PBEsol gives Ni$_{5}$Ba$_{6}$O$_{15}$ in R32, no. 155 (at 3 GPa) a largest atomic spin magnetic moment of 1.474 μB.
r2SCAN gives Al$_{2}$ZnO$_{4}$ spinel (+3.6% biaxial strain in the (111) plane, other dimensions held) an average electron effective mass of 0.34 m_0.
mBEEF gives Cu3AuPd6 in C2 (remark: doubtful: the average over energy may be far from the value at the Fermi level itself, and can even change the other way) a near-Fermi-level density of states (DOS, window half-width ≈ 0.2 eV) of 0.905 states/eV per atom.
rev-vdW-DF2 predicts that AlGa$_{3}$TeSe$_{3}$ in P3m1, no. 156 (at 1 GPa) has an atomic volume of 25.6 Å³ per atom.
DD-PBE0 predicts that C14H14N4O4 in P-1 (+4.5% biaxial strain in the (100) plane, other dimensions held) has a calculated bandgap of 5.16 eV.
HSE12s gives GaPtHfLi in F-43m, no. 216 an average electron effective mass of 1.31 m_0.
r2SCAN+D3(BJ) predicts that ordered HfSe$_{1.8}$Te$_{0.2}$ in P3m1, no. 156 (+1% biaxial strain in the (0001) plane) has a unit-cell parameter a of 3.800 angstrom, a lattice parameter c of 31.19 angstrom, a crystal density of 7.368 g/cc, a mean nearest-neighbor separation of 2.684 angstrom, a shortest Hf–neighbor distance in the first coordination shell of 2.648 angstrom and a longest Hf–neighbour distance in the first coordination sphere of 2.872 angstrom.
DD-RSH-CAM predicts that C$_{6}$H$_{6}$Br$_{2}$N$_{2}$O in P-1, no. 2 (on the lattice of C6H6I2N2O) has a calculated min. direct gap of 5.938 eV.
When unstrained TeO2 (amorphous) is measured, the optical gap is 3.44 eV. HSE06 gives γ-TeO2 in P212121 (-1% uniaxial strain along [001]) a calculated bandgap of 4.22 eV.
LDA (VWN) predicts that MnTa$_{2}$Se$_{4}$ in C2/m, no. 12 (spins parallel) has a net magnetization of 0.63 Bohr magnetons per atom.
r2SCAN gives CdKRbO$_{2}$ in I4mm, no. 107 (+1.5% biaxial strain in the (001) plane) an onset energy of strong light absorption (abs. coeff. 10/μm) of 3.209 eV, a reflectance at 589 nm of 11.01 %, an index of refraction at 589 nm of 1.993, an optical constant k at λ = 589 nm of 0.003, an index of refraction at 193 nm of 1.328 and an optical constant k at λ = 193 nm of 0.539.
TM predicts that PtS2O8 in C2/m has an average electron effective mass of 2.18 m_0.
r2SCAN predicts that NiFe$_{7}$ in Pmmm, no. 47 has a longest Ni–neighbour distance in the first coordination sphere of 2.475 angstrom.
PBEsol predicts that Cd4Hg2SeTe5 in Cm (at 1 GPa) has an atomic volume of 32.6 Å³ per atom.
r2SCAN predicts that PdCs$_{2}$S$_{2}$ in Cmc2$_{1}$, no. 36 has a hole eff. mass (directional harmonic avg.) of 1.456 m_0.
r2SCAN+rVV10 gives InNi8CuSn2 in P3m1 a near-Fermi-level density of states (DOS, window half-width ≈ 0.4 eV) of 0.790 states/eV per atom.
BEEF-vdW gives Co4PtCu in Pmm2 a net magnetization of 1.19 Bohr magnetons per atom.
SOGGA11-X predicts that C$_{10}$H$_{5}$F$_{5}$Fe in P2$_{1}$/m, no. 11 (at 3 GPa) has a calculated min. direct gap of 7.168 eV.
EAM (force field) gives Cu$_{3}$FeMg$_{2}$ in R-3m, no. 166 (remark: not the ground state) an atomic volume of 15.3 Å³ per atom.
PET-MAD-S 1.6 (machine-learned potential) predicts that Ni3AgSb2Bi in Cm (-0.75% uniaxial strain along [001]) has an atomic volume of 18.3 Å³ per atom.
PBEsol gives Ba2UCrO6 in Fm-3m (remark: doubtful) a largest atomic spin magnetic moment of 2.234 μB.
PBEsol gives Al$_{3}$GaMn in Imma, no. 74 (-0.75% biaxial strain in the (001) plane) a net magnetization of 0.11 Bohr magnetons per atom.
r2SCAN+D3(BJ) predicts that P$_{8}$Te$_{9}$ in R-3m, no. 166 has an atomic volume of 24.1 Å³ per atom.
HSE06+D3 gives Ge$_{2}$H$_{6}$O$_{2}$Te in Cmcm, no. 63 a calculated min. direct gap of 3.586 eV.
As measured, unstrained Mo2S3 (P21/m) has a volume of 16.48 Å³/atom (diffraction). PET-MAD-S 1.6 (machine-learned potential) predicts that Mo$_{2}$S$_{3}$ in P2$_{1}$/m, no. 11 (+1.5% biaxial strain in the (001) plane) has an atomic volume of 17.0 Å³ per atom.
PBEsol gives In$_{6}$NiCoPd$_{4}$ in I4/mmm, no. 139 a lowest zone-center optical phonon frequency (negative if imaginary) of 65.98 cm⁻¹.
DD-r2SCANH gives SnSr$_{2}$Cl$_{8}$ in C2/m, no. 12 an onset energy of strong light absorption (abs. coeff. 10/μm) of 6.419 eV, a reflectance at 589 nm of 6.724 %, an index of refraction at 589 nm of 1.700, an optical constant k at λ = 589 nm of 0.000, an index of refraction at 193 nm of 1.942 and an optical constant k at λ = 193 nm of 0.151.
LDA gives VS2 in R-3m (remark: not the ground state; doubtful) a near-Fermi-level density of states (DOS, window half-width ≈ 0.2 eV) of 0.730 states/eV per atom and a mean Fermi speed of 3.050 10⁵ m/s.
Experimentally, WSe2 (P63/mmc) has a smallest direct gap of 1.69 eV (as the energy of the A exciton, extrapolated to 0 K, by reflectance contrast spectroscopy, on a flake 20 nm thick). rev-vdW-DF2 gives WSe$_{2}$ in P-6m2, no. 187 (-3% biaxial strain in the (0001) plane) a calculated min. direct gap of 1.706 eV.
r2SCAN predicts that Pd$_{2}$ZrSi$_{3}$ in I4/mmm, no. 139 (on the lattice of ZrNi2Si3) has a near-Fermi-level density of states (DOS, window half-width ≈ 0.4 eV) of 0.282 states/eV per atom.
LDA predicts that Mo2CaBaO8 in I-4, tetragonal (remark: doubtful) has a hole eff. mass (directional harmonic avg.) of 2.491 m_0.
HSE06 predicts that ZrAl$_{2}$BaO$_{6}$ in P2$_{1}$/c, no. 14 has a calculated bandgap of 5.70 eV.